We ran rev-vdW-DF2 on TaNbTe4 (P-6m2) and found that its volume per atom is 26.9 A^3/atom.
We ran GGA-PBEsol on RbNaLi2O2 (Pmn21) and found that its volume per atom is 15.7 A^3/atom.
We ran PBE+D3(BJ) on WMo<sub>3</sub>S<sub>5</sub>Se<sub>3</sub> (Pm, no. 6) (+3% uniaxial strain along [010]) and found that its volume per atom is 18.6 A^3/atom.
We ran PW91 on Ni2Cu5 (C2/m) (-2% biaxial strain in the (001) plane) and found that its volume per atom is 11.3 A^3/atom.
We ran r²SCAN on HfMn (Pm-3m, no. 221) (remark: doubtful: the cell isn't fully relaxed) and found that its volume per atom is 15.9 A^3/atom.
When jadeite (NaAlSi<sub>2</sub>O<sub>6</sub>) (-0.75% biaxial strain in the (001) plane) is calculated with GGA-PBE, the volume per atom is 10.3 A^3/atom. When unstrained NaAlSi2O6 (C2/c) is measured, the volume is 10.02 Å³/atom (2 K, diffraction).
When Ge2HfTiO6 (I4mm) is calculated with GGA-PBEsol, the volume per atom is 13.0 A^3/atom.
When TbMn<sub>6</sub>Sn<sub>4</sub>Ge<sub>2</sub> (P6/mmm, no. 191) is calculated with GGA-PBE, the volume per atom is 16.6 A^3/atom.
When wurtzite germanium carbide (P6<sub>3</sub>mc, no. 186) (started as wurtzite) is calculated with PET-MAD-S 1.6 (machine-learned potential), the volume per atom is 11.9 A^3/atom.
We ran LDA on Mg2Zn3S3Se2 (R3m) and found that its volume per atom is 21.4 A^3/atom.
When alpha-quartz-type boron phosphate is calculated with PET-OMAD-S (machine-learned potential), the volume per atom is 9.7 A^3/atom. Experimentally, BPO4 (P3121) has a volume of 9.48 Å³/atom (diffraction).
We ran GGA-PBEsol on YAl<sub>7</sub>N<sub>8</sub> (P4/mmm, no. 123) and found that its volume per atom is 9.3 A^3/atom.